Computed values

According to WC, Al1 F5 Na2 in P4/mmm has a volume of 13.8 Å³/atom.
At the MACE-MPA-0 (machine-learned potential) level, Ag1 Cr1 Ni2 in P4/mmm (P = 10 GPa) shows a volume of 12.2 Å³/atom.
According to DFT (r2SCAN), Al3 Cu1 Rh2 in P3m1 has a volume of 14.0 Å³/atom.
At the PET-OMat-S+D3(BJ) (machine-learned potential) level, Cd1 Se2 Te1 Zn2 in P3m1 shows a volume of 26.4 Å³/atom.
According to DFT-PBEsol, Al5 P3 Sb2 in R3m has a volume of 23.7 Å³/atom.
According to r²SCAN50, SiGe3O8 in P-4 (+2.4% biaxial strain in the (001) plane) has a volume of 16.3 Å³/atom.
According to GFN1-xTB (tight binding), Al1 As2 Ga5 P4 in P3m1 (+2% uniaxial deformation along [11-20]) has a volume of 24.1 Å³/atom.
At the DFT (LDA) level, TaZr2SiC4 in P3m1 (at 4.5 GPa) shows a volume of 13.3 Å³/atom.
At the SOGGA level, Al2Se3 in Imm2 shows a volume of 24.2 Å³/atom. Experimentally, Al2Se3 (Cc) has a volume of 24.63 Å³/atom (diffraction).
According to DFT (LDA), I1 Se2 in C2/m has a volume of 29.4 Å³/atom.
At the SCAN level, Al1 Li1 Pd1 Ti1 in F-43m shows a volume of 14.2 Å³/atom.
At the DFT (r2SCAN) level, Rh2CdHg3 in Cmmm (-1.5% uniaxial strain along [010]) shows a volume of 17.9 Å³/atom.
According to DFT (LDA), S3 Se1 Ti1 V1 in P3m1 (remark: doubtful) has a volume of 17.0 Å³/atom.
According to DFT (r2SCAN), Al1 Nb1 O4 in P2/c ((100)-plane biaxial strain: +2%) has a volume of 10.2 Å³/atom.
At the MACE-MPA-0 (machine-learned potential) level, Ge2 Hf1 in Cmcm shows a volume of 17.8 Å³/atom. When it is measured, the volume is 18.03 Å³/atom (diffraction).
At the r²SCAN+D3(BJ) level, S3 Se3 Sn1 Zr2 in P1 shows a volume of 24.7 Å³/atom.
According to r²SCAN+SOC, Al1 B3 P2 Sb2 in Cmm2 has a volume of 17.0 Å³/atom.
At the DFT (LDA) level, Ge3 O2 Se4 in P1 shows a volume of 21.9 Å³/atom.
At the vdW-DF2 level, CaAuO2 in C2/m shows a volume of 15.1 Å³/atom.
According to PET-OMAD-S (machine-learned potential), Cs1 I1 O3 in R3m has a volume of 19.5 Å³/atom. Experimentally, it has a volume of 20.37 Å³/atom (296 K, diffraction).
According to optB88-vdW, Br1 I2 La1 in Cmcm has a volume of 37.8 Å³/atom.
At the hybrid DFT (HSE06) level, F6 Hf1 Mn1 in P-1 (remark: doubtful) shows a volume of 17.5 Å³/atom.
At the hybrid DFT (HSE06) level, Ga1 Si2 Y2 in Immm shows a volume of 20.3 Å³/atom.
According to DFT (r2SCAN), TiAl2 in P6/mmm has a volume of 15.9 Å³/atom. When TiAl2 (Cmmm) is measured, the volume is 16.09 Å³/atom (diffraction).